Computed values

Measurements on WMoS2Se2 (alloy, P63/mmc) find an optical gap of 1.74 eV (nanostructure, UV-Vis absorbance).
Task: estimate the PBE0@PBE result for WMoS2Se2 in Cm, monoclinic ((100) plane strained biaxially by +1%).
Answer: calculated Eg (direct) 2.218 eV

Task: estimate the PBE+D3(BJ) result for alpha-silicon nitride ((0001) plane strained biaxially by +1%).
Answer: harmonic average of the effective mass of holes over crystal directions 1.386 m_0